With r²SCAN, we obtain for the (0001) surface of Ru2Ir5 in R-3m an adsorption energy of O by r2SCAN of 0.61 eV, an adsorption energy of CO by r2SCAN of -2.17 eV and an adsorption energy of O less that of CO by r2SCAN of 2.784 eV.
Calculations on BiZnVO5 in P21/c with r2SCAN+U yield a formation energy of -1.95 eV/atom.
Calculations on K16ZrSi7Se8S16 in Cm with r2SCAN+rVV10 yield a formation energy of -1.29 eV/atom.
With HSE, we obtain for orthorhombic PdS2 in Pbca a theoretical least direct gap of 1.73 eV and a theoretical band gap with spin-orbit coupling of 0.86 eV. In experiments on it, the band gap is 0.7 eV.
Calculations on the (31-1) surface of Nb2NiSi2 in C2/m with RPBE yield an adsorption energy of H by RPBE of -1.14 eV.
Calculations on Mg2Pd5Sb in Pbam with r²SCAN yield a density of 9.15 g/cm³, an energy above competing phases of -56 meV/atom, a cohesive energy of 3.95 eV/atom and a states at Fermi level of 0.39 per eV per atom.
Calculations on Ba4Nb2WO12 in R3m with HSE yield a theoretical least direct gap of 4.18 eV.
With r²SCAN, we obtain for Sr3Sb2Te2S4 in R-3m a magnetic moment of 0.00 μB/atom.
With HSE, we obtain for NdCuOTe in P4/nmm (remark: 4f levels left out) a theoretical band gap of 2.23 eV. Experimentally, NdCuOTe (P4/nmm) has a band gap of 2.26 eV (293 K, optical absorption edge).
Calculations on the (105) surface of FeCo5Al4 in P4/mmm with r²SCAN yield a work function of 4.79 eV.
With r2SCAN+rVV10, we obtain for Ga2TeS2 in Cc a theoretical band gap of 0.93 eV.
With r²SCAN, we obtain for Cu2CoO3 in Pmmn a shear modulus of 48 GPa and a Young's modulus of 126 GPa.
With r²SCAN, we obtain for the (11-20) surface of Zr5CdBi3 in P63/mcm a surface energy of 1.15 J/m2.
With HSE, we obtain for Mg3MoN4 in Pmn21 a theoretical band gap of 4.34 eV.
With HSE06 with spin-orbit coupling where it matters, averaged at 300 K, over all directions, we obtain for Ag2ZnSnSeS3 in Cm a mean hole mass in HSE06 of 0.67 mₑ.
Calculations on ZrCoGe3 in Pbcm with r²SCAN (remark: the magnetic order is undecided) yield a largest atomic moment of 0.54 μB, a magnetisation of 0.00 T, a size of the spin polarisation at Fermi level of 0.00 % and a lead of parallel spins over the best other order of -1 meV per magnetic atom.
Calculations on AlB2-type NbB2 in P6/mmm with r2SCAN+rVV10 yield a magnetic moment of 0.00 μB/atom.
With r²SCAN, we obtain for CuBe4Al in F-43m a density of 3.70 g/cm³, an energy above competing phases of 6 meV/atom, a cohesive energy of 3.87 eV/atom and a states at Fermi level of 0.12 per eV per atom.
Calculations on RuNbO4 in C2/m with r²SCAN yield a density of 6.40 g/cm³, a cohesive energy of 6.06 eV/atom and a states at Fermi level of 0.17 per eV per atom.
With r²SCAN, we obtain for the (112) surface of Ti2Ni2In in P42/mnm (non-spin-polarized) a surface energy of 1.94 J/m2.
Calculations on the (001) surface of BaAg2In2 in Pnma with r²SCAN yield a work function of 2.85 eV.
Calculations on ScZr2Co in Pnma with r²SCAN yield a volume of 20.2 Å³/atom.
With r²SCAN, we obtain for the (111) surface of Ta2B in I4/m a surface energy of 3.40 J/m2.
Calculations on the (130) surface of Ba2Au3Pb5 in Ibam with r²SCAN yield a surface energy of 0.48 J/m2.
With the study of a defect in DD-RSH-CAM (with r2SCAN's lattice and size correction), we obtain for In on Ti's site in Ti2Sn3O10 in Cmm2 a defect's donor level by DD-RSH-CAM, below the conduction-band bottom of 4.41 eV, a defect's acceptor level by DD-RSH-CAM, above the valence-band top of 1.37 eV and a defect's deepest level by DD-RSH-CAM, from the nearer band edge of 1.37 eV.
With r²SCAN, we obtain for V64AuSi31C32 in P-6m2 (no spin) a formation energy of -0.58 eV/atom.
With HSE, we obtain for FeGaO3 in R-3 a largest atomic moment of 3.99 μB, a magnetisation of 0.00 T and a lead of parallel spins over the best other order of -11 meV per magnetic atom. In experiments on FeGaO3 (Pna21), the ordered moment is 3.9 μB (for Fe, Fe1 site). In experiments on FeGaO3 (orthorhombic Pc2_1n, Pna21), the saturation moment per atom is 0.09 μB (ceramic, 5 K, vibrating sample magnetometry).
With r²SCAN, we obtain for rock-salt HfN in Fm-3m a surface energy of the lowest termination of the easiest face at the N-rich limit of 1.64 J/m² and a work function of the lowest termination of the easiest face at the N-rich limit of 2.11 eV.
With HSE06 with spin-orbit coupling where it matters, averaged at 300 K, over all directions, we obtain for Cu2In2TeS3 in C2 a mean hole mass in HSE06 of 0.82 mₑ.
Calculations on LaGaSe2 in Pmc21 with HSE06+D3 yield a theoretical least direct gap of 1.55 eV, a theoretical band gap with spin-orbit coupling of 0.76 eV, a density of 6.49 g/cm³ and an energy above competing phases of -1 meV/atom.
With r2SCAN+rVV10, we obtain for LiAsF6 in R-3 a shear modulus of 25 GPa and a Young's modulus of 59 GPa.
With r²SCAN, we obtain for Sc4Ir7Ge6 in Im-3m a bulk modulus of 193 GPa.